Computed values

Formula, Space group, System, Functional, Remark, ΔEf [eV atom⁻¹], experiment
La4As3N, Pm-3m, -, RPBE, -, -1.29, -
HfSnSeS3, -, two-dimensional structure, SCAN, doubtful: it includes the strain energy of another functional's geometry, -0.99, -
ZnO, -, -, PBEsol+D3(BJ), doubtful: it includes the strain energy of another functional's geometry, -1.43, formation enthalpy = -348.28 kJ/mol (298.15 K)
LiAg3, I4/mmm, -, WC, doubtful: it includes the strain energy of another functional's geometry, -0.14, -
OsRu3GeSn3, P1, -, AM05, -, -0.01, -
LaLuTa2O8, P2, -, LAK, doubtful: it includes the strain energy of another functional's geometry, -3.61, -
W2GeSi3, Cmmm, -, DFT-LDA, doubtful: it includes the strain energy of another functional's geometry, -0.30, -
In2PSb, R3m, -, DFT (PBE), -, -0.12, -
ZrTiO4, C2/m, -, SevenNet-0 (machine-learned potential), -, -3.19, "ZrTiO4 (alloy, Pbcn): formation enthalpy = -2024 kJ/mol (298.15 K, oxide-melt solution calorimetry)"
HgZnSeTe, R3m, -, PET-MAD-S 1.6 (machine-learned potential), -, -0.46, -
MoReS2Te2, Imm2, -, DFT (PBE), -, -0.48, -
minrecordite CaZnC2O6, -, -, DFT (PBEsol), -, -1.93, -